At the LDA level, CaZn2 (No. 74) (under an applied pressure of 1 GPa) shows a volume of 19 A^3/atom.

At the GFN1-xTB (tight binding) level, 1T-platinum disulfide (No. 164) (biaxially strained by -3.6% in the (0001) plane) shows an E_strained − E_unstrained of 0.454 meV per atom and a half-trace of the in-plane stress tensor (compression negative) of 0.523 GPa.

According to GFN1-xTB (tight binding), willemite-II silicon nitride (+0.8% axial strain in the [001] direction) has a volume of 10 A^3/atom. In the lab, unstrained Si3N4 (P63/m) shows a volume of 10.39 Å³/atom (150 K, diffraction).

At the PBEsol level, VW (No. 141) (biaxially strained by -4.5% in the (001) plane) shows a cell parameter a of 5.859 Å, a c-axis lattice parameter of 6.404 Å, a mass density of 14.19 g cm⁻³, a mean nearest-neighbor separation of 2.618 Å, a shortest W–neighbor distance in the first coordination shell of 2.618 Å and a maximum distance from W to its first-shell neighbors of 2.618 Å.

At the PBEsol+SOC level, fcc silver (remark: doubtful) shows a density of states N(E) averaged over approximately EF ± 0.2 eV of 0.277 states/eV per atom.

At the MACE-MPA-0 (machine-learned potential) level, CaSrTi2O6 (No. 99) shows a volume of 12 A^3/atom.

At the PBEsol level, TaNiGeSi (Pm) shows a volume of 14 A^3/atom.

At the rSCAN level, LiSi2 (No. 164) shows a density of states N(E) averaged over approximately EF ± 0.2 eV of 0.373 states/eV per atom and an average Fermi velocity of 5.674 10⁵ m/s.

At the r2SCAN level, Nb2Ti3W3N8 (No. 156) (biaxially strained by +2% in the (0001) plane) shows a cell parameter a of 2.951 Å, a c-axis lattice parameter of 22.33 Å, a mass density of 9.796 g cm⁻³, a mean nearest-neighbor separation of 2.178 Å, a shortest W–neighbor distance in the first coordination shell of 2.151 Å and a maximum distance from W to its first-shell neighbors of 2.204 Å.

At the PBE level, Mn3CoSi4 (No. 146) (-2% axial strain in the [0001] direction) shows a magnetic moment per atom of 0.2 μ_B/atom.

At the PBE+D3(BJ) level, In3AlAs4 (No. 8) shows a calculated lowest direct bandgap of 0.211 eV.

At the PET-MAD-S 1.6 (machine-learned potential) level, potassium hexabromoselenate (No. 225) shows a volume of 32 A^3/atom. Experimentally, it has a volume of 30.91 Å³/atom (diffraction).

At the PBE level, Li2La2Ti3Se10 (No. 139) (under an applied pressure of 4 GPa) shows a density of states N(E) averaged over approximately EF ± 0.4 eV of 0.191 states/eV per atom.

According to PBE, Ag2CO3 (C2/m) (on the lattice of Na2CO3) (remark: without LO-TO splitting) has a top zone-centre optical mode of 1376 cm^-1.

According to PBE, Pt2Ni2GeSi (No. 187) has a formation enthalpy of -0.3 eV per atom.

At the PET-OMAD-S (machine-learned potential) level, PdGa2Si2 (No. 164) shows an elastic stiffness constant C44 of 31.68 GPa, a Hill-averaged Poisson ratio of 0.345, a longitudinal sound velocity vl (polycrystalline) of 4.389 km/s, a vt (polycrystal) of 2.137 km/s and a Debye temperature (elastic) of 277.0 K.

At the rigid-ion Morse (force field) level, Ge3SiO8 (No. 10) (+1.6% axial strain along [001] at fixed cross-section) shows an E_strained − E_unstrained of 3.199 meV per atom and an applied uniaxial stress (σ > 0 for tension) of 6.829 GPa.

At the r2SCAN+rVV10 level, cerussite (lead carbonate) (No. 62) (biaxially strained by -1% in the (001) plane) shows a harmonic average of the effective mass of holes over crystal directions of 1.620 m₀, an E_strained − E_unstrained of 0.738 meV per atom and a half-trace of the in-plane stress tensor (compression negative) of -0.860 GPa.

According to PBEsol, a two-dimensional crystal of WMoS4 (+3.2% uniaxial strain along the shortest lattice vector) has an E_strained − E_unstrained of 11.66 meV per atom and a 2D uniaxial stress σ (positive in tension) of 3.929 N/m.

At the r2SCAN level, SbFeO2F2 (No. 15) (remark: doubtful) shows a harmonic average of the effective mass of holes over crystal directions of 1.301 m₀.

According to PBEsol, a two-dimensional crystal of SnSSe (in the WSSe lattice) has a density of states N(E) averaged over approximately EF ± 0.2 eV of 0.626 states/eV per atom.

According to PBE, SnGeO4 (No. 113) (remark: doubtful: it includes the strain energy of another functional's geometry) has a formation enthalpy of -1.6 eV per atom.

According to PBEsol, TaMoCo4 (No. 216) has a density of states N(E) averaged over approximately EF ± 0.2 eV of 1.725 states/eV per atom.

According to Buckingham (force field), titanium dioxide (No. 137) has a volume of 10 A^3/atom. When TiO2 (P42/mnm) is measured, the volume is 10.39 Å³/atom (diffraction).

According to rigid-ion Morse (force field), SnSi2O6 (No. 5) (biaxially strained by -1.6% in the (001) plane) has an E_strained − E_unstrained of 1.445 meV per atom and a half-trace of the in-plane stress tensor (compression negative) of -0.982 GPa.

At the PBEsol level, Cd2Zn2S3Se (No. 160) (+3% axial strain in the [0001] direction) shows an E_strained − E_unstrained of 5.682 meV per atom and an applied uniaxial stress (σ > 0 for tension) of 2.859 GPa.

At the PBEsol level, AuCd3 (No. 221) (biaxially strained by -0.8% in the (001) plane) shows a volume of 19 A^3/atom. In experiments on unstrained AuCd3 (P63cm), the volume is 20.38 Å³/atom (diffraction).

According to PBEsol, Na3AsSe3 (P213) (+1.2% biaxial strain in the (001) plane) has a harmonic average of the effective mass of holes over crystal directions of 2.134 m₀, an E_strained − E_unstrained of 0.407 meV per atom and a half-trace of the in-plane stress tensor (compression negative) of 0.389 GPa.

According to PET-MAD-S 1.6 (machine-learned potential), Hg2SSe (No. 115) has a volume of 28 A^3/atom.

At the PET-MAD-S 1.6 (machine-learned potential) level, LiLaSb2 (No. 129) (biaxially strained by -1.5% in the (001) plane) shows an E_strained − E_unstrained of 4.022 meV per atom and a half-trace of the in-plane stress tensor (compression negative) of -1.621 GPa.

At the PBEsol level, Na2Zn2O3 (No. 14) (biaxially strained by -1.2% in the (100) plane) shows a volume of 13 A^3/atom. When unstrained Na2Zn2O3 (P21/c) is measured, the volume is 12.91 Å³/atom (diffraction).

According to HSE06, zirconium titanate (No. 119) (biaxially strained by +1.6% in the (001) plane) has a calculated lowest direct bandgap of 3.809 eV. As measured, unstrained ZrTiO4 (alloy, Pbcn) has a band gap of 3.65 eV (diffuse reflectance at room temperature).